DFT results

With r²SCAN+rVV10, we obtain for Ir2InTe4 (space group C2/m) a volume of 28.1 Å³ per atom.

Calculations on WTiB2 (space group I4_1md) with r2SCAN yield a volume of 10.2 Å³ per atom.

Calculations on YbAgSb (space group Pnma) with r²SCAN+rVV10 yield a volume of 23.8 Å³ per atom. When it is measured, the volume is 24.57 Å³/atom (diffraction).

With r2SCAN, we obtain for Rb3OBr (space group Pm-3m) a calculated band gap of 0.81 eV.